Calculations on Na4CdTl3 [P-4m2] with PBE (remark: doubtful) yield a density of states within about 0.2 eV of the Fermi level of 0.284 states/eV per atom. Calculations on PbCuPF [P4/mmm] with PBEsol yield a lowest optical phonon at the zone centre (negative if imaginary) of -115.3 cm⁻¹. With PBEsol, we obtain for Pb3C2Ge [Cmc21] (at 2 GPa) a density of states within about 0.4 eV of the Fermi level of 0.351 states/eV per atom. With EAM (force field), we obtain for WMo2 [P-3m1] (-1% biaxial strain in the (0001) plane) a lowest optical phonon at the zone centre (negative if imaginary) of 162.2 cm⁻¹. Calculations on α-PbO2-type SnO2 [Pbcn] with LAK yield a computed band gap of 2.57 eV. In the lab, SnO2 (Pbcn) shows a band gap of 3.74 eV (film, optical transmission). Calculations on Si3Sb4 [I-43d] with PET-OMat-S (machine-learned potential) (remark: without LO-TO splitting) yield a highest zone-center phonon frequency of 332 cm⁻¹. With PBE, we obtain for InGa3N4 [Pm] (+2% uniaxial strain along [010], other dimensions held) a mean electron effective mass of 0.09 electron masses. With MACE-MPA-0 (machine-learned potential), we obtain for InB2N3 [Fmm2] (remark: doubtful: it includes the strain energy of another functional's geometry) a formation energy of -0.41 eV per atom. With PBE, we obtain for Ga3PAs2 [P3m1] (on the lattice of In3PAs2) a bulk modulus of 17 GPa. Calculations on Hf2VPtSi4 [Pm] (+1% uniaxial strain along [100]) with r²SCAN yield a lattice constant a of 5.130 Å, a lattice constant b of 3.593 Å, a lattice constant c of 6.953 Å, a density of 9.295 g/cm³, a mean distance to the nearest neighbour of 2.497 Å and a shortest distance from V to its first shell of neighbours of 2.504 Å. Calculations on Al3SbAs2 [P3m1] with PBE yield a hole mass (harmonic mean over directions) of 0.219 m_e. With PBE+SOC, we obtain for ZrMoN2 [P-3m1] (remark: doubtful) a density of states within about 0.2 eV of the Fermi level of 0.317 states/eV per atom. With PW91, we obtain for Co3Fe [Pm-3m] a volume of 11.2 Å³ per atom. With LDA, we obtain for InGaAsBi [Pmm2] (-2.4% biaxial strain in the (100) plane) (remark: doubtful) a density of states within about 0.2 eV of the Fermi level of 0.089 states/eV per atom. Calculations on EuTl2 [P63/mmc] with PBEsol yield a density of 10.88 g/cm³, a mean distance to the nearest neighbour of 3.101 Å, a lattice constant a of 5.038 Å, a lattice constant c of 7.785 Å and a mean distance from the Eu site to its 14 nearest neighbours of 3.566 Å. Measurements on EuTl2 (P63/mmc) find a = 5.035, c = 7.964 Å (powder, diffraction). Calculations on BaCaHf2O6 [P4/mmm] (at 5 GPa) with LDA (remark: doubtful) yield a hole mass (harmonic mean over directions) of 1.166 m_e. With GFN1-xTB (tight binding), we obtain for CGeSi14 [P-42m] a shear modulus (Hill average) of 49.48 GPa, a Young's modulus (Hill average) of 126.4 GPa, an elastic constant C11 of 143.0 GPa, an elastic constant C12 of 70.57 GPa, an elastic constant C13 of 70.56 GPa and an elastic constant C33 of 140.0 GPa. Calculations on a sheet of TlI (+0.5% biaxial strain in its plane) with WC yield a mean electron effective mass of 0.28 electron masses. With HSE06@PBE, we obtain for cubic perovskite RbCdF3 (+1.5% shear strain between [001] and [110]) a computed smallest direct gap of 6.913 eV. With PBE, we obtain for GaIn2As3 [Cmcm] (at 6 GPa) a density of states within about 0.4 eV of the Fermi level of 0.474 states/eV per atom. Calculations on T′-phase La2CuO4 (+0.5% uniaxial strain along [100]) with PBE+D3 yield an energy relative to the unstrained cell of 0.165 meV/atom and a uniaxial stress, positive in tension of 0.724 GPa. With PET-OMAD-S (machine-learned potential), we obtain for PbNbO3 [Pm-3m] (-3.6% biaxial strain in the (001) plane) a volume of 12.6 Å³ per atom. Calculations on a 2D sheet of ZnO (+0.75% biaxial strain in its plane) with HSE06@PBE yield an electron affinity of 3.19 eV. Calculations on LuNiIn2Al2 [Cmcm] with PBE yield a computed gap between filled and empty bands at the mesh's k-points, which can be wider than the band gap (0 if under 0.1 eV) of 0.00 eV. With r²SCAN, we obtain for HfZrGe2O8 [P2] a lattice constant a of 5.420 Å, a lattice constant b of 5.447 Å, a lattice constant c of 5.623 Å, a density of 6.164 g/cm³, a mean distance to the nearest neighbour of 1.907 Å and a β of the conventional cell of 118.2 °. With r²SCAN, we obtain for Fe2PtNi [P2/m] a computed band gap of 0.00 eV. With MACE-MPA-0 (machine-learned potential), we obtain for SnSiO4 [C2] a volume of 18.8 Å³ per atom. Calculations on Ag2Mn2Si2O7 [Ama2] with PBE+U yield a lattice constant a of 14.02 Å, a lattice constant b of 9.931 Å and a lattice constant c of 5.240 Å. Calculations on Ba3SnTi2O9 [Cmmm] with PBEsol yield a volume of 13.1 Å³ per atom. Calculations on HfZr2TiO8 [Pm] (+3.6% uniaxial strain along [100]) with PBE+U yield a computed band gap of 3.54 eV. Calculations on Cd4SSe3 [Pmmm] with PBEsol yield a formation energy of -0.49 eV per atom. With SevenNet-0 (machine-learned potential), we obtain for Hf3Co4Ni2Si6 [F222] a shear modulus (Hill average) of 47.36 GPa, a Young's modulus (Hill average) of 130.3 GPa, a Poisson's ratio (Hill average) of 0.376, a longitudinal speed of sound in a polycrystal of 5.243 km/s, a transverse speed of sound in a polycrystal of 2.336 km/s and an elastic Debye temperature of 329.7 K.